DFT results

Within HSE06, rhombohedral lithium magnesium oxide Li2Mg4O5 in #166 is found to have a calculated band gap of 5.97 eV. Experiment gives CuInGeSe4 (tetragonal) a band gap of 1.26 eV. tetragonal CuInGeSe4 in #82 was studied in r2SCAN+rVV10, where its calculated band gap equals 0.96 eV. tetragonal Li2BaSiS4 in #121 was studied in r2SCAN, where its density equals 2.90 g/cm³, its energy above competing phases equals -9 meV/atom and its cohesive energy equals 4.31 eV/atom. orthorhombic titanium technetium arsenide TiTcAs2 in #26 was studied in r2SCAN, where its density equals 7.58 g/cm³, its energy above competing phases equals 23 meV/atom, its cohesive energy equals 4.83 eV/atom and its states at Fermi level equals 0.58 per eV per atom. Within r2SCAN, hexagonal intermetallic Ti3OsIr2Ga3 in #189 is found to have a net magnetic moment of 0.00 μB/atom. Within PBEsol, Cd2GeS4 in I-42m is found to have a largest longitudinal piezoelectric stress coefficient of 0.26 C/m², a largest longitudinal piezoelectric strain coefficient of 6.7 pC/N, a largest longitudinal piezoelectric voltage coefficient of 78.9 mV m/N, a largest piezoelectric shear coefficient of 19.6 pC/N, a hydrostatic piezoelectric coefficient of 0.0 pC/N and a largest coupling of a longitudinal thickness vibration of 1.3 %. In experiments on RhS2 (Pa-3), the volume is 14.40 Å³/atom (diffraction). Within PBEsol, pyrite-type RhS2 is found to have a volume of 15.1 Å³/atom. Na2GeO3 in Ama2 was studied in r2SCAN+rVV10, where its formation energy equals -1.82 eV/atom. chalcopyrite ZnSnAs2 (start: r²SCAN) was studied in derived from G0W0 from r2SCAN, where its calculated mismatch between the G0W0 gap and 0.8 eV equals 0.19 eV. Within r2SCAN+rVV10, rhombohedral barium silver telluride Ba2Ag2Te3 in #166 is found to have a density of 6.07 g/cm³, an energy above competing phases of 30 meV/atom and a cohesive energy of 3.84 eV/atom. Within HSE06+D3, cubic PtSbAs in #198 is found to have a calculated least direct gap of 0.90 eV and a density of 11.23 g/cm³. rhombohedral potassium tin hydride KSnH3 in #160 was studied in r2SCAN, where its formation energy equals -0.05 eV/atom.